Computed values

At the rVV10+SOC level, a (100)-oriented surface of D022 niobium trialuminide (thickness t = 5.8 Å) shows a workfunction of 4.5 eV.
At the PBEsol level, ordered Sc0.5In0.5N [C2/m] shows a lowest optical phonon frequency at Γ (imaginary shown as negative) of 112.6 cm⁻¹ and a ⟨ε∞⟩ of 9.221.
According to r²SCAN, a (010)-oriented surface of RuTiO4 [Cmmm] (thickness t = 13.3 Å) (remark: doubtful) has a workfunction of 6.1 eV.
At the revPBE level, a (111)-oriented surface of L12 Fe3Ge (thickness t = 4.1 Å) shows a density of states N(E) averaged over approximately EF ± 0.2 eV of 1.003 states/eV per atom, an electron spin polarization in an energy window around EF of -56.63 % and a largest local spin magnetic moment μ_spin of 2.354 μ_B.
According to PBE+D3(BJ), a two-dimensional structure of rhombohedral zinc thioindate (N = 2 layers) (remark: doubtful) has a workfunction of 6.9 eV.
At the PBEsol+U level, the Sb_Te defect (site 3 of 4) in Zn5HgSe2Te4 [P3m1] (x_Sb = 25%) (remark: doubtful) shows a cell spin magnetic moment of 0.143 μ_B and a largest local spin magnetic moment μ_spin of 0.067 μ_B.
At the vdW-DF-cx level, monoclinic ZrO2 [P21/c] shows an E_form of -3.7 eV per atom. Measurements on it find a formation enthalpy of -261.5 kcal/mol (monoclinic, 298 K).
According to PBEsol, In3BN4 [P-43m] (remark: doubtful) has a density of states N(E) averaged over approximately EF ± 0.4 eV of 0.024 states/eV per atom.
At the PET-OMAD-S (machine-learned potential) level, CsSnICl2 [P4/mmm] shows an average volume per atom of 37 Å^3/atom.
According to PET-OMat-S (machine-learned potential), Na4MoWO8 [F-43m] has a polycrystalline shear wave velocity of 2.604 km/s and a Debye temperature from elastic constants of 357.0 K.
At the MACE-MPA-0 (machine-learned potential) level, VNbSe4 [Cmmm] (remark: without LO-TO splitting) shows a top zone-centre optical mode of 217 cm⁻¹.
According to LDA, ordered Zr0.25Ti0.75Si2 [C222] has a density of states N(E) averaged over approximately EF ± 0.4 eV of 0.337 states/eV per atom.
According to PBEsol, a (001)-oriented surface of rock-salt scandium(III) nitride [Fm-3m] (thickness t = 6.7 Å) has a conduction band minimum below the vacuum level of 3.5 eV.
According to PBEsol, the (0001) surface of Fe3Ni2 [R-3m] (8.1 Å film) has a surface energy of 2.6 J m-2.
At the PBEsol level, Li4SiO4 (tetralithium silicate) [Cmcm] shows an electron effective mass m* of 0.62 mₑ.
At the PBEsol level, Mo2Ni3P [P6_3/mmc] shows a density of states N(E) averaged over approximately EF ± 0.4 eV of 0.849 states/eV per atom.
According to PBEsol, NiAs-type SnCu has a length of lattice vector a of 4.123 Å and a c-axis length of 4.967 Å. Measurements on it find a = 4.2, c = 5.1 Å (NiAs type (B8)).
At the AM05 level, the Fe_Co defect (site 4 of 4) in ordered CoGe0.125Si0.875 [R3] (1 in every 16 substituted) (remark: doubtful: it includes the strain energy of another functional's geometry) shows a substitution energy of 0.3 eV.
According to LDA, a sheet of Mg2ZnCl6 [C2/m] (2 layers) has a valence band maximum below the vacuum level of 8.2 eV.
At the PBE level, a (110)-oriented surface of CuAu-type LiBi (thickness t = 4.7 Å) (remark: doubtful) shows a density of states N(E) averaged over approximately EF ± 0.2 eV of 0.429 states/eV per atom.
According to HSE06, ordered Na0.5Li0.5Si2N3 [Cm] has a theoretical Eg of 6.1 eV.
According to PBE, the (10-10) surface of MgLiP [P-62m] (5.7 Å film) has a theoretical Eg of 0.4 eV. Experimentally, bulk MgLiP (cubic MgAgAs type (C1b, half-Heusler), F-43m) has a band gap of 2.3 eV (powder, 300 K, UV-Vis diffuse reflectance).
According to r²SCAN, NbSe2 (niobium(IV) selenide) [P6_3/mmc] has a density of states N(E) averaged over approximately EF ± 0.2 eV of 0.888 states/eV per atom.
According to PBEsol, the (11-20) surface of CoNiSi4 [R-3m] (7.5 Å film) has a density of states N(E) averaged over approximately EF ± 0.2 eV of 0.422 states/eV per atom.